chalcopyrite zinc tin diarsenide / DFT-LDA (remark: without LO-TO splitting) / highest optical phonon frequency at Γ 252 cm⁻¹
Ge2Te5 (No. 12), on the lattice of Sn2Te5 / HSE / calculated Eg^dir 1.117 eV
AlGa2Ir3 (No. 123), +1.5% biaxial strain in the (001) plane / r²SCAN / lowest zone-centre optic mode frequency (negative when imaginary) 65.64 cm⁻¹
rock-salt ScSe (Fm-3m), -0.75% biaxial strain in the (110) plane / r²SCAN / ρ 5.103 g/cm3 / mean distance to the closest neighbouring atom 2.710 Å / minimum first-shell distance around Se 2.710 Å / longest Se bond length in the first coordination shell 2.728 Å / out-of-plane strain ε⊥ for the (110) orientation 0.591 %
CSi6Sn3 (No. 8) / HSE (remark: doubtful: the cell and its end members may not have kept one structure) / ΔH_mix relative to Sn2Si3 (Cm) and C2Si3 (Cm) 12.46 meV per atom
CsKRb2Ag4Te4 (I4mm) / GGA-PBEsol / Voigt–Reuss–Hill shear modulus 10.59 GPa / Young's modulus (Voigt–Reuss–Hill average) 27.33 GPa / elastic stiffness c11 44.66 GPa / elastic stiffness c12 12.51 GPa / elastic stiffness c13 14.16 GPa
Al3CoRu2 (No. 123) / MS2 / N(E) within ~0.2 eV of EF 0.602 states/eV per atom
GaGeNi (No. 129) / r²SCAN / ρab (phonon-limited, 300 K) 16.34 μΩ-cm / phonon-limited resistivity along the c axis at 300 K 23.74 μΩ-cm / electron-phonon coupling constant λ 0.433 / electron mean free path (EMFP) at 300 K 6.856 nm
AlCTa2 MAX phase (No. 194) / HISS+SOC / N(E) within ~0.2 eV of EF 0.284 states/eV per atom
GeSiTi2 (No. 65) / r²SCAN / V/N 15.2 Å3/atom
In4PSb3 (P3m1) / SevenNet-0 (machine-learned potential) / V/N 34.0 Å3/atom
Co2MoNb2Ta (No. 65) / HSE / calculated band-gap energy 0.00 eV
Cl2HgMn (No. 12), +2.4% biaxial strain in the (010) plane / TASK / maximum local spin moment 4.608 μB
Ga3InP3Sb (No. 160), +0.5% biaxial strain in the (0001) plane / GGA-PBEsol / strain energy per atom 0.534 meV per atom / average in-plane stress (σxx + σyy)/2 (tensile > 0) 0.724 GPa
Al2SSe2 (No. 9) / optB88-vdW / reciprocal of the direction-averaged inverse hole effective mass 1.590 mₑ
Ga2MgN4Si (No. 121) / evGW0@r2SCAN / calculated band-gap energy 4.78 eV
Mn2CoGa (F-43m) / r²SCAN / cell parameter a 5.893 Å / ρ 7.740 g/cm3 / mean distance to the closest neighbouring atom 2.552 Å / minimum first-shell distance around Ga 2.552 Å / longest Ga bond length in the first coordination shell 2.552 Å; vs observed: a = 5.862 Å (polycrystal, powder XRD)
TiMo2Se6 (P3m1), -1.5% biaxial strain in the (0001) plane / rVV10 / N(E) within ~0.2 eV of EF 0.180 states/eV per atom / strain energy per atom 5.544 meV per atom / average in-plane stress (σxx + σyy)/2 (tensile > 0) -2.810 GPa
LaSeSnY (No. 160) / r²SCAN / calculated band-gap energy 0.00 eV
Ag (Fm-3m), +1.6% uniaxial strain along [111] / r²SCAN / ab-plane ρ × λ 8.489 10⁻¹⁶ Ω m² / ρλ product along [001] 8.673 10⁻¹⁶ Ω m² / strain energy per atom 1.485 meV per atom / applied uniaxial stress (σ > 0 for tension) 1.980 GPa
Sn2ZrSe6 (R-3) / optB88-vdW / V/N 27.3 Å3/atom
Cd3SeTe5Zn3 (No. 156) / r²SCAN / V/N 30.8 Å3/atom
AlGa2Ta (No. 119) / GGA-PBEsol / formation energy from the elements -0.29 eV/atom
calcium scandium oxide (No. 11) / HSE06+BSE / binding energy of the lowest zero-momentum exciton 0.868 eV / refractive index at λ = 589 nm from the Bethe–Salpeter equation 2.007